Computed values

DFT-PBEsol run on SrMnIn3 [Pm-3m] finished: formation energy = -0.15 eV/atom
DFT (r2SCAN) run on BaCd2 [Imma] finished: formation energy = -0.38 eV/atom
DFT (r2SCAN) run on Sr2FeNbO6 [C2/m], +2.4% uniaxial strain along [010], other dimensions held (remark: not the ground state) finished: largest spin moment on one atom = 4.067 μB, energy relative to the unstrained cell = 6.272 meV/atom, uniaxial stress, positive in tension = 6.539 GPa
DFT (LDA) run on manganese mononitride (MnN) [I4/mmm], (100)-plane biaxial strain: +2% finished: magnetic moment = 0.00 μB/atom
DFT (LDA) run on C9H8ClNO3 [P-1], under an applied pressure of 1.5 GPa (remark: doubtful) finished: hole mass (harmonic mean over directions) = 4.472 m_e
DFT (r2SCAN) run on ZnSn2O5 [C2/c] finished: density = 5.721 g/cm³, mean distance to the nearest neighbour = 1.960 Å, lattice constant a = 7.795 Å, lattice constant b = 8.605 Å, lattice constant c = 7.687 Å, β of the conventional cell = 120.5 °
SevenNet-0 (machine-learned potential) run on Ti3NbFe2 [P4/mmm] finished: bulk modulus = 165 GPa
DFT (r2SCAN) run on Sc4Ru [I4/m] finished: volume = 21.7 Å³/atom
rVV10 run on niobium disulphide (NbS2) [R-3m], [11-20] axis strained uniaxially by -1% finished: volume = 20.3 Å³/atom
mBEEF run on A15 Mo3Pt [Pm-3n], at 20 GPa finished: volume = 14.2 Å³/atom [measured: Mo3Pt (Pm-3n) at ambient pressure: volume = 15.50 Å³/atom (diffraction)]
Stillinger-Weber (force field) run on Cd2ZnS2Se [P3m1], under an applied pressure of 4.5 GPa finished: lowest optical phonon at the zone centre (negative if imaginary) = 74.49 cm⁻¹
rev-vdW-DF2 run on copper gallium ditelluride (CuGaTe2) [Pm] finished: density of states within about 0.2 eV of the Fermi level = 0.073 states/eV per atom
hybrid DFT (HSE06) run on AuIn [Pnma], +1.2% uniaxial strain along [100] finished: calculated band gap = 0.00 eV [measured: unstrained AuIn (phase not stated): band gap = 0 eV (a metal, no gap)]
DFT-PBEsol run on AgMnTiS4 [Imma] finished: lattice constant a = 7.052 Å, lattice constant b = 7.198 Å, lattice constant c = 10.07 Å, density = 4.404 g/cm³, mean distance to the nearest neighbour = 2.383 Å
DFT (LDA) run on Hf2Rh6C [Fm-3m] (remark: doubtful: it includes the strain energy of another functional's geometry) finished: formation energy = -0.74 eV/atom
PET-OMat-S (machine-learned potential) run on MnGa2Al6 [P-6] finished: energy relative to the P-62m order with 0% unlike pairs = 69.13 meV/atom